First-principles data

Task: estimate the B3PW91 result for CuBiBaTe₃ (#63) (at the lattice parameters of BaYCuTe₃).
Answer: calculated lowest direct bandgap 2.109 eV and median ħω of optical transitions 4.269 eV

Q: What does HSE06 hybrid DFT give for hexagonal lithium peroxide (#194) (-4.5% equibiaxial strain in (101̄0))?
A: The calculated band gap Eg is 4.89 eV.
In experiments on unstrained LiO (P63/mmc), the optical gap is 3.0 eV (powder, 295 K, UV/Vis diffuse reflectance).

Task: estimate the HSE06 hybrid DFT result for sodium gallate (#166).
Answer: ρ_calc 4.222 g/cm3, average distance from each atom to its closest neighbor 2.036 Å, unit-cell parameter a 3.020 Å, cell parameter along the c axis 18.63 Å and mean distance d_avg of the 2 nearest atoms from the Na site 2.088 Å
As measured, NaGaO2 (β-NaFeO2 type, Pna21) has a density of 3.91 g/cm³.

Q: What does r2SCAN meta-GGA give for CoMoTa (#107)?
A: The calculated band gap Eg is 0.00 eV.

Task: estimate the sX-LDA result for Ag₂MgGeSe₄ (#5).
Answer: strong-absorption onset (α = 10 μm⁻¹) 2.344 eV, reflectivity at 589 nm 25.13 %, n at 589 nm 2.985, extinction coefficient κ (λ = 589 nm) 0.264, n at 193 nm 2.457 and extinction coefficient κ (λ = 193 nm) 1.408

Q: What does PET-OMat-S (machine-learned potential) give for Ruddlesden-Popper strontium orthotitanate (+3% uniaxial strain parallel to [110])?
A: The strain energy Es is 6.916 meV/atom and the uniaxial stress (+ tensile, − compressive) is 5.215 GPa.

Q: What does WC give for Sn₄AgAuNi₂ (#10)?
A: The atomic volume is 19.4 Å3/atom.

Q: What does MACE-MPA-0 (machine-learned potential) give for InAlB2As4 (I-42m)?
A: The atomic volume is 19.6 Å3/atom.

Task: estimate the TM result for CoPd5 (P-62m) (spins up-up-down).
Answer: DOS within ~0.4 eV of EF 1.339 states/eV per atom, spin polarisation of the electronic states near the Fermi level -14.31 %, max. atomic spin moment ms 2.254 Bohr magnetons and E − E(parallel-spin start) 55.05 meV per Co atom

Q: What does r2SCAN meta-GGA give for Cu₂CaAs₂ (#129)?
A: The formation energy per atom is -0.58 eV per atom.

Task: estimate the r2SCAN meta-GGA result for NbWMn4 (P-3m1).
Answer: atomic volume 12.5 Å3/atom

Task: estimate the CAM-B3LYP result for In5As2Sb3 (Imm2).
Answer: calculated lowest direct bandgap 2.086 eV
In experiments on InAs0.4Sb0.6 (alloy, F-43m), the optical gap is 0.1 eV (298 K, approximate composition of gap minimum; may be raised by Moss-Burstein shift, optical absorption).